{"formula": "NbSe2F", "sg": "Amm2, orthorhombic", "case": "under 8 GPa pressure", "xc": "PBE", "V/N [Å^3/atom]": 24.2}
{"formula": "ZnHfO3", "sg": "R3c", "case": "+1% biaxial strain in the (11-20) plane", "xc": "PBE", "V/N [Å^3/atom]": 12.0}
{"formula": "B4N3As", "sg": "P-6m2, hexagonal", "xc": "LDA", "V/N [Å^3/atom]": 11.0}
{"formula": "Mg2GeSnO6", "sg": "R3", "xc": "rigid-ion Morse (force field)", "V/N [Å^3/atom]": 10.7}
{"formula": "beta-Hg2MoO4", "sg": "P21/c", "case": "+1.6% uniaxial strain along [001]", "xc": "PET-OMat-S+D3(BJ) (machine-learned potential)", "V/N [Å^3/atom]": 18.3}
{"formula": "ZnSnO3", "sg": "C2/m", "case": "+3% uniaxial strain along [001]", "xc": "rigid-ion Morse (force field)", "V/N [Å^3/atom]": 12.2}
{"formula": "SrKCO3F", "sg": "P-6m2, hexagonal", "case": "uniaxial [0001] strain of +3%", "xc": "LDA", "V/N [Å^3/atom]": 15.2, "experimental value": "unstrained SrKCO3F (P-6m2): volume 16.07 Å³/atom (293 K, diffraction)"}
{"formula": "SnSi2", "sg": "P-3m1, trigonal", "xc": "PBEsol", "V/N [Å^3/atom]": 24.0}
{"formula": "L12 Pt3In", "sg": "Pm-3m", "xc": "LDA", "V/N [Å^3/atom]": 15.7, "experimental value": "volume 15.86 Å³/atom (diffraction)"}
{"formula": "AlGa2N3", "sg": "P63mc, hexagonal", "xc": "PBE+D3(BJ)", "V/N [Å^3/atom]": 11.2}
{"formula": "AlCoLa2O6", "sg": "P4/mmm, tetragonal", "xc": "CHGNet 0.3.0 (machine-learned potential)", "V/N [Å^3/atom]": 11.3}
{"formula": "TiZrPb2O6", "sg": "P4mm, tetragonal", "case": "-2.4% biaxial strain parallel to (001)", "xc": "PET-OMat-S (machine-learned potential)", "V/N [Å^3/atom]": 14.7}
{"formula": "TaK2SbO6", "sg": "P4/mmm, tetragonal", "xc": "r2SCAN", "V/N [Å^3/atom]": 12.6}
{"formula": "Sc2Sb2Se3Te3", "sg": "Cm, monoclinic", "xc": "PBE+D3(BJ)", "V/N [Å^3/atom]": 27.5}
{"formula": "In3AlP4", "sg": "P-43m, cubic", "case": "uniaxial [110] strain of +2%", "xc": "r2SCAN", "V/N [Å^3/atom]": 24.5}
{"formula": "CaSO4", "sg": "F-43m, cubic", "xc": "PBE+D3(BJ)", "V/N [Å^3/atom]": 25.5, "experimental value": "CaSO4 (Cmcm): volume 12.73 Å³/atom (diffraction)"}